Simulation summary

Crystal	Symmetry	Case	Functional	Result	expt.
alpha-La$_2$W$_2$O$_9$	-	lanthanum-on-tungsten antisite defect, site 2i at 0.34 0.35 0.8	r2SCAN with HSE06 band edges	(3+/2+) CTL above the VBM 0.63 eV	-
rhombohedral NpNCl	R$\bar{3}$m, #166	-	r2SCAN+rVV10	mean atoms-in-molecules (AIM) basin volume for Np 17.5 Å3; mean atoms-in-molecules (AIM) basin volume for N 12.9 Å3; mean atoms-in-molecules (AIM) basin volume for Cl 28.7 Å3	-
tetragonal BaCuTeF	P4/nmm, #129	on the r2SCAN structure	G₀W₀@PBE	calculated electronic band gap 2.1 eV	band gap = 2.3 eV
trigonal Cu$_2$GaRuO$_4$	P$\bar{3}$m1, #164	-	r2SCAN	depth of the other spin channel's band edge below the valence band maximum 0.30 eV; CBM offset between the two spin channels 0.71 eV	-
tetragonal TiSnO$_4$	I4$_1$md, #109	substitutional antimony impurity at the tin site, in the growth that favours it most	r2SCAN with HSE06 band edges	defect formation energy at the valence band maximum (q = 0) 0.29 eV	-
VWIrPt	Pmmm	-	r2SCAN	iridium electric field gradient (V$_{zz}$) -7.84 ×10²¹ V/m²; iridium electric field gradient (EFG) asymmetry parameter 0.20; Ir NQCC (absolute value) 155 MHz; highest ν$_{NQR}$(Ir) 77.8 MHz; platinum electric field gradient (V$_{zz}$) 3.65 ×10²¹ V/m²; platinum electric field gradient (EFG) asymmetry parameter 0.77	-
Sr3Ir2In2	Pbcm	-	r2SCAN	iridium electric field gradient (V$_{zz}$) 20.4 ×10²¹ V/m²; iridium electric field gradient (EFG) asymmetry parameter 0.97; Ir NQCC (absolute value) 403 MHz; highest ν$_{NQR}$(Ir) 231 MHz	-
Ag2GaAlSe4	I-4	-	r2SCAN+rVV10 and r2SCAN	polaron-renormalized hole effective mass 0.62 m₀	-
Sr2NpS4	Pbam	237Np Mössbauer spectrum	r2SCAN+rVV10	δ(Np) relative to NpAl$_2$ -3 mm/s	-
antimonene on TeO2	-	-	r2SCAN+rVV10	interfacial dipole 0.074 eV	-
La7Pt2Te2	Imm2	-	r2SCAN	platinum electric field gradient (V$_{zz}$) 27.5 ×10²¹ V/m²; platinum electric field gradient (EFG) asymmetry parameter 0.43	-
trigonal GaAlTeS	P3m1, #156	-	r2SCAN+rVV10 and r2SCAN	polaron-renormalized hole effective mass 0.54 m₀	-
iridarsenite (iridium diarsenide)	-	on the r2SCAN structure	G₀W₀@PBE	calculated electronic band gap 1.1 eV	optical gap = 1.0 eV (300 K, direct, approximate)
triclinic C$_{30}$H$_{40}$N$_2$O$_2$S$_4$	P$\bar{1}$, #2	-	r2SCAN+rVV10 shifted to the HSE06 gap	absorption coefficient at 589 nm from direct transitions 0.00 per μm	-
tetragonal CuAuGa$_2$Te$_4$	I$\bar{4}$2m, #121	-	r2SCAN+rVV10	gold electric field gradient (V$_{zz}$) -1.31 ×10²¹ V/m²; gold electric field gradient (EFG) asymmetry parameter 0.00	-
monoclinic Fe$_2$Pt$_6$Au	C2/m, #12	-	r2SCAN + spin-orbit coupling	magnetic anisotropy constant K 3.39 MJ/m³; magnetocrystalline anisotropy (MCA) 1.4 meV per magnetic atom; anisotropy field 12 T; κ (magnetic hardness) 2.79; upper limit of the energy product 109 kJ/m³	-